| Formula | Symmetry | System | experiment | Theory | Remark | Result |
|---|---|---|---|---|---|---|
| ZrPt12 | I4/mmm | (100) surface | - | DFT-r2SCAN | perhaps lowered by a distortion | E_surf 1.24 J m⁻² |
| Cs₄Ta₂Ni₃Zn₂As₇ | P4̄m2, No. 115 | - | - | r2SCAN+rVV10 | - | shear modulus 22 GPa; E 55 GPa |
| Ni(NO₃)₂ | I4₁/a, No. 88 | - | - | r2SCAN+U+rVV10 | - | magnetic moment 0.00 Bohr magnetons per atom |
| ordered Mg₀.₂Cd₀.₈O | I4/m, No. 87 | - | - | DFT-r2SCAN | - | ΔHf -1.55 eV per atom |
| LaCeTiO₅ | P2₁/m, No. 11 | point defect Heᵢ | - | DFT-r2SCAN | - | binding energy of a single interstitial He atom -0.55 eV; ΔV_rel(He_i) 4.1 Å3; change in total magnetization of the cell upon insertion of one He atom 0.00 Bohr magnetons |
| CaU₂O₂Cl₁₀ | P1̄, No. 2 | - | - | DFT-HSE06 | - | calculated min. direct gap 3.19 eV; calculated Eg (with SOC) 2.93 eV |
| YAgTe₂ | P4̄2₁m, No. 113 | (102) facet | - | DFT-r2SCAN | - | E_surf 0.43 J m⁻² |
| HfAu₃ | I4/mmm, No. 139 | - | - | DFT-r2SCAN | - | volume per atom 18.0 Å3/atom |
| orthorhombic antiperovskite Sr₃SiO | - | - | optical gap = 0.84 eV (from a Tauc plot for a direct gap, at room temperature, by diffuse reflectance, on a pressed powder), band gap = 0.84 eV (powder, diffuse reflectance) | DFT-HSE06 | - | calculated min. direct gap 0.77 eV; calculated Eg (with SOC) 0.76 eV; crystal density 3.98 g/cm³; energy relative to competing phases -13 meV/atom |
| Ca2CdO3 | Cmcm | - | - | DFT-r2SCAN | - | bulk modulus B0 100 GPa |
| CaFeVSb₂(PO₄)₆ | R3, No. 146 | - | - | r2SCAN+U | - | crystal density 3.58 g/cm³ |
| Sn₄SF₆ | R3, No. 146 | - | - | DFT-HSE06 | - | calculated bandgap energy 3.24 eV |
| perovskite CaSnO₃ | - | (010) facet | - | DFT-r2SCAN | - | E_surf 1.39 J m⁻² |
| BiNb18Sb10HTe31 | Cm | no spin | - | r2SCAN+rVV10 | - | crystal density 8.10 g/cm³; cohesive energy per atom 4.27 eV per atom |
| ordered MgTe₀.₇₅S₀.₂₅ | Pmm2, No. 25 | - | - | HSEsol | - | ΔHf -1.13 eV per atom |
| TlAg₄₇S₂₄ | Pm, No. 6 | (010) facet | - | DFT-r2SCAN | - | E_surf 0.33 J m⁻² |